First-principles data

Crystal	Space group	System	Functional	Remark	Result	measured
ZrTa3C4	I4/mmm	-	r²SCAN, from the Fermi surface	-	mean plasma frequency 6.96 eV	-
Sr8As5I	I-4	-	r²SCAN+rVV10	-	mean electron effective mass 1.34 m_e	-
Y3AgGa3	C2/m	(10-1) facet	r2SCAN meta-GGA	-	work function 3.33 eV	-
Zn5TeS4	R3m	-	r²SCAN+rVV10	-	binding energy of a hydrogen-like donor 31.3 meV; orbital radius of a hydrogen-like donor 25.1 Å; static permittivity that screens a point charge 9.2	-
Pd7Se2	P21/c	(10-2) facet	r²SCAN+rVV10	-	surface energy 1.22 J/m2	-
L12 Fe3Pt	-	V_Fe^{0}, Fe-rich conditions	r2SCAN meta-GGA	-	formation energy 1.28 eV	-
CaNbO4	P21/c	-	HSE06 hybrid DFT	-	calculated least direct gap 4.32 eV; calculated band gap with spin-orbit coupling 4.22 eV; density 4.44 g/cm³; energy above competing phases 93 meV/atom	-
Ti3C2N	Immm	-	r2SCAN meta-GGA	-	volume 9.9 Å³/atom	-
CsCuO	I4/mmm	-	r2SCAN meta-GGA	-	volume 24.5 Å³/atom	CsCuO (Ama2): volume 25.60 Å³/atom (diffraction)
Mg3CdS4	P-43m	As_S	the study of a defect (r²SCAN, along one configuration coordinate)	-	width of the defect's emission band at half its height, at 300 K 0.40 eV; defect's Huang-Rhys factor 16.2	-
DyTiSbO6	P312	-	HSE06 hybrid DFT	4f levels left out	calculated band gap 4.62 eV	-
La2ZnO4	Cmce	-	HSEsol	-	calculated least direct gap 3.16 eV; calculated band gap with spin-orbit coupling 3.16 eV; density 7.10 g/cm³; energy above competing phases 62 meV/atom	-
V6CoPd	Pm-3	(221) facet	r2SCAN meta-GGA	-	surface energy 2.76 J/m2	-
CrGe53	F-43m	-	r2SCAN meta-GGA	-	magnetisation 0.00 T	-
LaMgIn5	P4/mmm	(102) facet	r2SCAN meta-GGA	perhaps lowered by a distortion	surface energy 0.65 J/m2	-
Ba4Zr3TiO12	R3m	no spin	r²SCANh	-	formation energy -3.56 eV/atom	-
YMg3V4O12	P1	-	r2SCAN meta-GGA	-	density 4.65 g/cm³; energy above competing phases 81 meV/atom; cohesive energy 5.98 eV/atom	-
Fe2Al3	I4/mmm	-	r2SCAN meta-GGA	-	shear modulus 101 GPa; Young's modulus 239 GPa	-
BiS2	C2/m	Pb_S	r²SCAN+rVV10, against HSE06's band edges	-	defect's donor level, below the conduction-band bottom 0.83 eV; defect's acceptor level, above the valence-band top 1.29 eV; defect's deepest level, from the nearer band edge 0.83 eV	-
PbPo	Fm-3m	atoms: as cut, against: Si	G0W0 from r²SCAN	-	calculated band gap by G0W0 0.73 eV	-
Ca3Au4Ga4	Immm	(121) facet	r2SCAN meta-GGA	on (121), with the saddle 0.52 eV below the gas	barrier to splitting gaseous H2O in r2SCAN 0.00 eV	-
Sr5W3O14	Cc	-	HSE06 hybrid DFT	-	formation energy -2.67 eV/atom	-
HfCoAl2	Cmcm	-	r2SCAN meta-GGA	-	formation energy -0.52 eV/atom	-
Y5Ga2Sb	I4/mcm	-	r2SCAN meta-GGA	-	net magnetic moment 0.00 μB/atom	-
trigonal Mg3Sb2	-	-	HSE06 hybrid DFT	-	formation energy -0.48 eV/atom	formation enthalpy -300.1 kJ/mol
AlSb	F-43m	-	r²SCAN+rVV10	-	density-of-states mass of the electrons 1.39 mₑ; density-of-states mass of the holes 1.39 mₑ; electrons' least distance to the next band, among the states near their edge 0.24 eV; electron mass in the lightest direction 0.35 mₑ; electron mass in the heaviest direction 0.35 mₑ; distance from the electrons' edge to the other spin's 0.00 eV	electron mass 0.39 m_e (zincblende)
Mg4Fe3SnP16O48	P-1	-	r²SCAN+U	-	volume 12.4 Å³/atom	-
PbMg3Cd8Zn4Te16	I-4	-	HSEsol	-	calculated band gap with spin-orbit coupling 1.09 eV; density 5.50 g/cm³; energy above competing phases 38 meV/atom	-
Dy3U2Ru4	C2/m	-	r2SCAN meta-GGA	-	bulk modulus 106 GPa	-
Cu8Cd4Sn3OsTe8Se8	Imm2	-	r²SCAN+rVV10	-	shear modulus 21 GPa; Young's modulus 56 GPa	-
GaTi4N3	P63/mmc	Fe_i	r2SCAN meta-GGA	with the framework broken	binding energy of one added Fe atom -2.14 eV	-
GeAs2	Pbam	-	vdW-DF-cx	-	net magnetic moment 0.00 μB/atom	-